Calculations on Al3As2Sb [I-4m2] (-3% biaxial strain in the (001) plane) with PBEsol yield a calculated band gap E_g of 0.82 eV.
Calculations on orthorhombic AgZn2AlSe2S2 [Fmm2, #42] with optB86b-vdW yield a calculated band gap E_g of 1.38 eV.
With PBEsol, we obtain for trigonal In2NP [P3m1, #156] (-0.75% biaxial strain parallel to (0001)) a calculated band gap E_g of 0.00 eV.
With LDA, we obtain for monoclinic Sc4SnO8 [C2/m, #12] a calculated band gap E_g of 3.27 eV.
With PBEsol+DMFT, we obtain for rutile MoO2 [P42/mnm, #136] ([110], [001] shear strain component = +1.2%) a calculated band gap E_g of 0.00 eV.
Calculations on Mn2CoAl [F-43m] (+1% uniaxial strain along [001]) with HSE06 yield a calculated band gap E_g of 0.00 eV.
Calculations on tetragonal Mg4TaO5 [I4/m, #87] with HSE06 yield a calculated band gap E_g of 0.00 eV.
Calculations on orthorhombic W5Ru3 [Cmmm, #65] with HSE06 yield a calculated band gap E_g of 0.00 eV.
Calculations on Ba2LaTaS6 [R-3] with HSE06 yield a calculated band gap E_g of 1.97 eV.
Calculations on HfLi3CuZn [R3m] with HSE06 yield a calculated band gap E_g of 0.00 eV.
With TASK, we obtain for Ca3SnS4 [P4/mmm] a calculated band gap E_g of 0.95 eV.
With LDA, we obtain for tetragonal ScPt2Zn [I4/mmm, #139] (-1.5% uniaxial strain parallel to [100]) a calculated band gap E_g of 0.00 eV.
With HSE06, we obtain for rhombohedral Ge6SiC [R3m, #160] (under uniaxial strain of +1% in the [0001] direction, other dimensions fixed) a calculated band gap E_g of 0.00 eV.
Calculations on Y2ScInN4 [Cmmm] (+2.4% biaxial strain in the (001) plane) with HSE06 yield a calculated band gap E_g of 1.75 eV.
Calculations on cubic Ca3GaO [Pm-3m, #221] (-1.6% biaxial strain parallel to (001)) with HSE06 yield a calculated band gap E_g of 0.00 eV.
With r2SCAN+SOC, we obtain for rhombohedral Sr2MgAu [R3m, #160] a calculated band gap E_g of 0.00 eV.
With MS-PBEl, we obtain for NbRu2Mo5 [I4/mmm] a calculated band gap E_g of 0.00 eV.
Calculations on orthorhombic BaCaZnTe3 [Cmcm, #63] with vdW-DF-cx yield a calculated band gap E_g of 1.35 eV.
With r2SCAN, we obtain for trigonal SrZnCdF6 [P312, #149] (+2% biaxial strain parallel to (0001)) a calculated band gap E_g of 4.78 eV.
Calculations on orthorhombic In3AlSb3As [Pmm2, #25] with HSE06 yield a calculated band gap E_g of 0.47 eV.
With HSE03+SOC, we obtain for Cd2GeSiP4 [I-4] (on the lattice of Cd2GeSiAs4) a calculated band gap E_g of 1.19 eV.
With HSE06+D3(BJ), we obtain for monoclinic GaI2 [C2/m, #12] a calculated band gap E_g of 2.24 eV.
With HSE12s+SOC, we obtain for tetragonal LaRh2AsP [I4mm, #107] a calculated band gap E_g of 0.00 eV.
Calculations on tetragonal CuInGeS4 [I-4, #82] (+3% biaxial strain parallel to (100)) with mBJ yield a calculated band gap E_g of 1.58 eV.
With HSE06, we obtain for rhombohedral BaSrPtSi [R3m, #160] a calculated band gap E_g of 0.00 eV.
Calculations on BaSrSc4S4Se4 [C222] (at 4 GPa) with BEEF-vdW yield a calculated band gap E_g of 2.03 eV.
With HSE06, we obtain for half-Heusler TiPdGe (-0.75% biaxial strain parallel to (110)) a calculated band gap E_g of 0.96 eV.
With HSE06, we obtain for tetragonal TiRu2Ni [P4/mmm, #123] a calculated band gap E_g of 0.00 eV.
Calculations on orthorhombic Al2S3 [Pbcn, #60] (in the unit cell of Ga2S3) with GW (G₀W₀@r2SCAN) yield a calculated band gap E_g of 3.85 eV. In experiments on unstrained Al2S3 (wurtzite), the band gap is 4.1 eV (298 K).
Calculations on tetragonal Cs2Sr2PAs [P4mm, #99] with HSE06 yield a calculated band gap E_g of 1.74 eV.
With r2SCAN, we obtain for tetragonal SrCrO4 [I41/amd, #141] (in the unit cell of CaCrO4) a calculated band gap E_g of 2.53 eV. Experiment gives SrCrO4 (P21/c) an optical gap of 2.45 eV (taken as an indirect gap, at an unstated temperature, by optical absorption, on a single crystal).
Calculations on cubic ZrCuIn [F-43m, #216] (in the unit cell of ZrAuIn) with GAM yield a calculated band gap E_g of 0.00 eV.